DFT results

rSCAN run on B2 PtAl [Pm-3m] finished: computed E_gap = 0.00 eV [measured: PtAl (P213): band gap 0 eV (a metal, no gap)]
r2SCAN meta-GGA run on Sn₅MnV₂Si [C2], under biaxial strain of +3.6% in the (001) plane finished: computed E_gap = 0.00 eV
HSE06 hybrid DFT run on La₈Sb₃As₂S₃ [C2/m], uniaxial strain ε = +0.5% along [001] finished: computed E_gap = 0.00 eV
r2SCANh run on PdRb₂O₂ [Immm] finished: computed E_gap = 2.50 eV
HSE06+D3 run on C₂Cl₂FNS [P2₁2₁2₁], under biaxial strain of +3.6% in the (001) plane finished: computed E_gap = 5.24 eV
HSE06 hybrid DFT run on Hg3Zn3Se4Te2 [Cm] finished: computed E_gap = 0.79 eV
DFT-LDA run on C₅H₉F₄Hg₂NO₂ [P1] finished: computed E_gap = 2.23 eV
TASK run on Ru₃Mo [Pmm2], uniaxial strain ε = -1% along [010] finished: computed E_gap = 0.00 eV
TM run on V₅B₆ [Cmmm], under biaxial strain of +2.4% in the (001) plane finished: computed E_gap = 0.00 eV
r2SCAN meta-GGA run on Ga4AlN2As3 [R3m], at 10 GPa finished: computed E_gap = 0.00 eV
mBEEF run on Sn₂Fe₃ [R-3m], under biaxial strain of -3% in the (0001) plane finished: computed E_gap = 0.00 eV
HISS run on WMnB [P4/mbm] finished: computed E_gap = 0.00 eV
r2SCAN meta-GGA run on Ti₄HfN₅ [I4/mmm], uniaxial strain ε = +0.75% along [110] finished: computed E_gap = 0.00 eV
HSE06+D3 run on C₃H₅N₉ [P-1] finished: computed E_gap = 4.63 eV
HSE12s run on Ni₇Mo [P-6m2], under biaxial strain of +0.5% in the (0001) plane finished: computed E_gap = 0.00 eV
HSE06+D3 run on C₄O₂Se₄ [P2₁/c], under an applied pressure of 1.5 GPa finished: computed E_gap = 3.35 eV